According to DFT-PBE, orthorhombic CdZnSSe [Pmm2] (at p = 1 GPa) has a calculated minimum direct band gap of 1.058 eV. Experimentally, Cd0.5Zn0.5S0.5Se0.5 (wurtzite, P63mc) has a band gap of 2.45 eV (film, 300 K, optical transmission). According to LAK, trigonal InBNAs [P3m1] (remark: doubtful: the cell's symmetry or starting geometry may have kept it from a lower structure) has an average DOS within approximately ±0.4 eV of the Fermi level of 0.220 states/eV per atom. According to DFT-PBEsol, cubic Cu4NH [P-43m] (biaxially strained by -2.4% in the (001) plane) (remark: without LO-TO splitting) has a highest phonon wavenumber at q = 0 (without LO–TO splitting) of 1399 1/cm. According to LAK, cubic In4As3N [P-43m] has a formation energy of -0.2 eV atom⁻¹. According to PBE+SOC, wurtzite ZnTe [P63mc] has a calculated band gap Eg of 1.1 eV. As measured, ZnTe (P63mc) has a band gap of 2.3 eV (nanostructure, micro-photoluminescence of single nanowires at room temperature). According to DFT-PBE, t-LaVO4 (biaxially strained by -1% in the (100) plane) has an average volume per atom of 15 Å^3/atom. In experiments on unstrained LaVO4 (P21/c), the volume is 13.90 Å³/atom (293 K, diffraction). At the DFT-r2SCAN level, Zn2SiO4-II ((001)-plane biaxial strain: +1.5%, cell clamped out of plane) (remark: doubtful) shows a direction-averaged hole mass mh (harmonic mean) of 2.864 mₑ. At the DFT (LDA) level, trigonal Zn2SeTe [P3m1] shows a second-order elastic constant C13 of 34.65 GPa, a second-order elastic constant C33 of 111.9 GPa and a second-order elastic constant C44 of 19.30 GPa. At the PET-MAD-S 1.6 (machine-learned potential) level, rhombohedral CdZn4S5 [R3m] shows a formation energy of -1.0 eV atom⁻¹. At the SCAN level, hexagonal Ni2Si shows an average DOS within approximately ±0.2 eV of the Fermi level of 0.540 states/eV per atom. According to DFT-PBEsol, orthorhombic MnZn3SeTe3 [Amm2] (at p = 4 GPa) has a longest Te–neighbour distance in the first coordination sphere of 2.627 Å and a volume change of -6.399 %. At the DFT-PBEsol level, hexagonal close-packed Pt (biaxially strained by +4.5% in the (0001) plane) shows an average band velocity magnitude at EF of 2.838 10⁵ m/s, an E_strained − E_unstrained of 58.16 meV atom⁻¹ and a mean in-plane stress (negative in compression) of 9.655 GPa. According to DFT-PBE, monoclinic Ti2IrNiSi2 [P21/m] has a formation energy of -0.9 eV atom⁻¹. According to RPBE, tetragonal Mn6AgZnN2 [P4/mmm] has an average DOS within approximately ±0.2 eV of the Fermi level of 0.747 states/eV per atom, a near-EF spin polarization of -12.36 % and a largest local magnetic moment (spin contribution) of 3.059 μB. According to DFT-PBEsol, CsTlTiBr6 [P3m1] has a ρ of 4.981 g/cm3, an average distance from each atom to its closest neighbor of 2.704 Å, an a of 7.309 Å, a cell length c of 6.229 Å and an average Br-site bond length (first coordination sphere) of 2.501 Å. At the LAK level, InMnBr3 [R3m] (remark: not the ground state) shows a conduction-band effective mass of 0.66 mₑ. At the r2SCAN+D4 level, monoclinic As2Se3 [C2/m] shows a G_Hill of 19.68 GPa, a Hill-averaged Young's modulus of 47.41 GPa and a Poisson's ratio (Voigt–Reuss–Hill average) of 0.205. In the lab, As2Se3 (amorphous) shows a shear modulus of 7 GPa (solid-like (unrelaxed) modulus of the glass) and a Young's modulus of 17.39 GPa. In the lab, As2Se3 (amorphous, glass) shows a Poisson's ratio of 0.288. According to LAK, L12 Ni3Pt [Pm-3m] has an average DOS within approximately ±0.2 eV of the Fermi level of 1.129 states/eV per atom, an average band velocity magnitude at EF of 2.848 10⁵ m/s, a near-EF spin polarization of -76.06 % and a largest local magnetic moment (spin contribution) of 0.999 μB. At the DFT-PBE level, cubic Ba2ZrTiO6 [Fm-3m] shows a softest optical mode frequency at q = 0 (negative if unstable) of 85.26 1/cm, an average electronic part of the relative permittivity of 5.636, a long-wavelength index of refraction (isotropic average) of 2.374 and an optical birefringence (extraordinary minus ordinary) of 0.000. According to DFT-PBEsol, tetragonal Co2Pt3Si10 [I4/mmm] has an average volume per atom of 14 Å^3/atom. At the DFT-PBEsol level, Sc4Al3N7 [C2/m] shows a formation energy of -1.7 eV atom⁻¹. According to DFT-PBE, hexagonal Ge3C [P63mc] has an average DOS within approximately ±0.2 eV of the Fermi level of 0.173 states/eV per atom. According to DFT-PBE, A15 Ta3Sb has an average volume per atom of 19 Å^3/atom. Experimentally, it has a volume of 18.24 Å³/atom (diffraction). According to DFT-PBE, BaSrRu2O6 [P4/mmm] (-1.5% biaxial strain in the (001) plane) has an a of 3.950 Å, a cell length c of 8.086 Å, a ρ of 6.883 g/cm3, an average distance from each atom to its closest neighbor of 2.146 Å, a minimum first-shell coordination distance d_min of Sr of 2.770 Å and a longest Sr–neighbour distance in the first coordination sphere of 2.793 Å.